First-principles data

PBEsol gives Zn₂Pt₃V(101) (P4/mmm) (film 10.7 angstroms in thickness) a mean density of states in a window of roughly ±0.2 eV centred on EF of 0.588 states/eV per atom.
r2SCAN+SOC predicts that a neutral Ta-on-Nb antisite in Ta2NbW3 (Cmmm) (36-atom cell, from the pure elements) (remark: doubtful: it includes the strain energy of another functional's geometry) has a formation energy E_f of -0.14 eV.
r²SCAN predicts that Pt(110) (I4/mmm) (film 21.3 angstroms in thickness) has a mean nearest-neighbour distance of 2.714 Å, an extent of the slab's atomic coordinates along the surface normal of 19.07 Å and a minimum distance between any two atoms of 2.714 Å.
rev-vdW-DF2 gives MnS₂ (P6₃mc) a heat of formation of -0.69 eV/atom. Experimentally, MnS2 (hauserite, Pa-3) has a formation enthalpy of -223.8 kJ/mol (298.15 K).
PBEsol predicts that PtCo₅Mn₆ (Immm) has a lattice parameter along the a axis of 4.043 Å, a cell parameter along the b axis of 5.738 Å and a lattice parameter c of 12.11 Å.
r²SCAN gives the (001) surface of AgCu (P4/nmm) (14.0 Å film) a mean nearest-neighbour distance of 2.620 Å, an extent of the slab's atomic coordinates along the surface normal of 11.87 Å and a minimum distance between any two atoms of 2.462 Å.
PBEsol gives a (11-20) slab of Ni₇Co₂ (around 8 Å thick, {211} surface in the parent cubic setting, substitutional Al on the outermost Ni sites) a mean density of states in a window of roughly ±0.2 eV centred on EF of 1.231 states/eV per atom, a spin polarization near EF of -58.27 % and a largest local spin magnetic moment μ_spin of 1.692 Bohr magnetons.
TASK predicts that an indium dopant on a zirconium site in cubic V₂ZrO₇ (Pa-3) (1 out of 4) has a net spin magnetization integrated over the cell of 1 Bohr magnetons and a largest local spin magnetic moment μ_spin of 0.070 Bohr magnetons.
SevenNet-l3i5 (machine-learned potential) gives AgCuNiSn (Ama2) an atomic volume of 15.6 Å3/atom.
r²SCAN gives AlZn₂Pd₅(100) (I4/mmm) (film 10.0 angstroms in thickness) a vacuum work function of 4.51 eV.
r²SCAN gives a nitrogen dopant on an oxygen site (site 3 of 3) in RuLaBa₂O₆ (P-1) (1 out of 24) (remark: not the ground state) a lattice parameter along the a axis of 6.035 Å, a cell parameter along the b axis of 6.034 Å, a lattice parameter c of 6.078 Å, a mean distance between the dopant and the closest atom of 1.665 Å and an atomic volume change ΔΩ/Ω0 of 0.387 %.
PBEsol predicts that neutral indium on the antimony site (site 1 of 6) in Ga₄In₃AsSb₆ (Cm) (42-atom supercell) has a mean radial shift ⟨Δr⟩ of the defect's first neighbours (negative if inward) of -0.028 Å and a maximum host-atom displacement of 0.100 Å.
PBEsol gives an aluminum dopant on a silicon site (site 5 of 5) in W₃Si₅C₈ (Cm) (1 out of 10) a mean density of states in a window of roughly ±0.4 eV centred on EF of 0.233 states/eV per atom.
r2SCAN+rVV10 predicts that NiCu4 (I4/m) has a calculated electronic band gap of 0.00 eV. When Cu0.8Ni0.2 (alloy) is measured, the band gap is 0 eV (metallic, no gap).
HSE06 predicts that monoclinic Cu₂SiS₃(010) (Cc) (film 16.6 angstroms in thickness) has a calculated electronic band gap of 1.61 eV. In experiments on bulk Cu2SiS3 (Cc), the band gap is 2.56 eV (powder).
HSE06+D3(BJ) gives a neutral lithium interstitial in Pt₄HfS₂Se₈ (P-3m1) (45-atom supercell) a calculated largest energy gap near the Fermi level of 0.496 eV and a calculated HOMO-LUMO energy gap ΔEHL of 0.000 eV.
HSE06 gives Al₃InP₃As(010) (Cm) (film 6.0 angstroms in thickness) a CBM depth below vacuum of 4.77 eV.
rSCAN predicts that a hafnium dopant on a tungsten site (site 2 of 3) in W₃NbTa₂C₆ (Cm) (1 out of 6) has a mean density of states in a window of roughly ±0.4 eV centred on EF of 0.517 states/eV per atom.
r²SCAN gives a beryllium dopant on a boron site in AgBGeO₄ (I-4) (1 out of 4) a net spin magnetization integrated over the cell of 1 Bohr magnetons and a largest local spin magnetic moment μ_spin of 0.147 Bohr magnetons.
HSE06 gives MoCu₂Se₄ (I-42m) a calculated largest energy gap near the Fermi level of 1.534 eV and a calculated HOMO-LUMO energy gap ΔEHL of 1.534 eV.
r²SCAN gives CrMnRuAs (F-43m) a magnetic moment of 1.99 Bohr magnetons per atom.
SevenNet-0 (machine-learned potential) predicts that an antimony dopant on a silicon site (site 2 of 2) in LuSi₂NbO₈ (I-4) (1 out of 8) has a ΔE_sub of 5.09 eV.
HISS predicts that a neutral oxygen interstitial in TiSi (Cmcm) (24-atom supercell) has a mean density of states in a window of roughly ±0.4 eV centred on EF of 0.334 states/eV per atom.
LDA predicts that Ta substituting for Cr in rock-salt CrN (Fm-3m) (1 in 16) (remark: not the ground state) has a mean density of states in a window of roughly ±0.4 eV centred on EF of 1.072 states/eV per atom, a spin polarization near EF of 35.70 % and a largest local spin magnetic moment μ_spin of 1.581 Bohr magnetons.
PBEsol gives Ni₈Ta₅(10-11) (R-3m) (film 8.1 angstroms in thickness) an E_surf of 2.79 J m⁻².
r2SCAN+rVV10 gives the (110) surface of ZrIrPdAl (F-43m) (6.7 Å film) (remark: doubtful: it includes the strain energy of another functional's geometry) an E_surf of 1.84 J m⁻².
LDA gives Al5AsTe2Se2 (Immm) a calculated electronic band gap of 0.00 eV.
LDA gives RuNiLaGe₂(100) (I-4m2) (film 8.1 angstroms in thickness) (remark: doubtful: the cells may differ in a second way, such as a distortion that only some of them made, so their differences needn't come from the stated change) a vacuum work function of 4.21 eV.
r2SCAN+SOC gives YScSe2 (P-3m1) an atomic volume of 22.5 Å3/atom.
HSE06 predicts that Pb substituting for Sn in ZnAl2SnO6 (R3) (1 in 4) has a calculated largest energy gap near the Fermi level of 3.845 eV and a calculated HOMO-LUMO energy gap ΔEHL of 3.845 eV.
r2SCAN+rVV10 gives GaPbIO6 (P312) a CBM effective mass of 0.51 m0.
HISS gives neutral iron on the silicon site (next to 1 Fe and 2 Si) in Hf₃Fe₂Si₄ (C2/m) (36-atom supercell) a spin polarization near EF of -7.26 % and a largest local spin magnetic moment μ_spin of 2.626 Bohr magnetons.